According to DFT (PBEsol), trigonal Zr$_{3}$CN$_{2}$ (P$\bar{3}$m1, No. 164) (ε_[1$\bar{1}$00] = +0.75%, uniaxial) has a lattice parameter a of 3.269 Å, a cell length c of 7.922 Å, a ρ of 7.137 g/cc, an avg. NN distance r$_{NN}$ of 2.283 Å, a min. Zr–1NN distance of 2.273 Å and a maximum first-shell bond length around zirconium of 2.336 Å.

At the DFT (PBEsol) level, BiFeO3 (R3c) (remark: not the ground state) shows a lattice parameter a of 5.460 Å, a cell length c of 13.38 Å, a ρ of 9.021 g/cc, an avg. NN distance r$_{NN}$ of 2.030 Å and a closest interatomic contact involving bismuth of 2.372 Å. Measurements on it find a = 5.572, c = 13.853 Å (295 K, X-ray powder diffraction) and a density of 8.38 g/cm³ (bulk).

At the r²SCAN+D3(BJ) level, hexagonal BiVC$_{2}$ (P6$_{3}$mc, No. 186) shows a lattice parameter a of 3.341 Å, a cell length c of 14.14 Å, a ρ of 6.897 g/cc and an avg. NN distance r$_{NN}$ of 2.015 Å.

According to DFT (PBE), KAsO3 (Fd-3m) (at 4 GPa) has a lattice parameter a of 9.977 Å, a ρ of 4.334 g/cc, an avg. NN distance r$_{NN}$ of 2.021 Å, a min. As–1NN distance of 1.896 Å, a maximum first-shell bond length around arsenic of 1.896 Å and a ΔV/V$_{0}$ of -3.061 %.

According to rev-vdW-DF2, Ge2SbGaTe5 (P3m1) (-1.5% biaxial strain in the (0001) plane) has a lattice parameter a of 4.129 Å, a cell length c of 16.99 Å, a ρ of 6.450 g/cc, an avg. NN distance r$_{NN}$ of 2.909 Å, a min. Te–1NN distance of 2.764 Å and a maximum first-shell bond length around tellurium of 3.171 Å.

At the DFT (PBEsol) level, In3O4Br (P4/mmm) (at 4 GPa) shows a lattice parameter a of 3.802 Å, a cell length c of 8.227 Å, a ρ of 6.821 g/cc, an avg. NN distance r$_{NN}$ of 2.259 Å, a min. Br–1NN distance of 3.346 Å and a maximum first-shell bond length around bromine of 4.114 Å.

At the DFT (PBEsol) level, ScAg4 (I4/m) (at 4 GPa) shows a lattice parameter a of 6.452 Å, a cell length c of 3.993 Å, a ρ of 9.520 g/cc, an avg. NN distance r$_{NN}$ of 2.851 Å, a min. Sc–1NN distance of 2.857 Å and a maximum first-shell bond length around scandium of 2.885 Å. As measured, ScAg4 (I4/m) at ambient pressure has a = 6.574, c = 4.069 Å (diffraction).

According to DFT (PBE), Al5GaAs4Sb2 (P1) (+2% biaxial strain in the (100) plane) has a lattice parameter a of 7.201 Å, a lattice parameter b of 7.368 Å, a cell length c of 7.369 Å, a ρ of 3.918 g/cc, an avg. NN distance r$_{NN}$ of 2.533 Å and a min. As–1NN distance of 2.500 Å.

At the DFT (PBEsol) level, orthorhombic HfVO$_{2}$S$_{2}$ (Cmmm, No. 65) (under 16 GPa pressure) shows a lattice parameter a of 6.420 Å, a lattice parameter b of 8.306 Å, a cell length c of 3.009 Å, a ρ of 6.739 g/cc, an avg. NN distance r$_{NN}$ of 2.049 Å and a mean distance d$_{avg}$ of the 4 nearest atoms from the V site of 1.904 Å.

According to DFT (PBEsol), orthorhombic GeSiO$_{4}$ (Cmmm, No. 65) (ε_[001] = -1.2%, uniaxial) has a lattice parameter a of 6.080 Å, a lattice parameter b of 6.141 Å, a cell length c of 2.746 Å, a ρ of 5.336 g/cc, an avg. NN distance r$_{NN}$ of 1.801 Å and a min. Ge–1NN distance of 1.847 Å.

According to PBE+U, In2Cr4O9 (Pbam) has a lattice parameter a of 7.616 Å, a lattice parameter b of 7.790 Å and a cell length c of 6.274 Å.

At the DFT (PBE) level, MoSiC2 (R3m) shows a lattice parameter a of 3.111 Å, a cell length c of 16.76 Å, a ρ of 5.252 g/cc and an avg. NN distance r$_{NN}$ of 1.935 Å.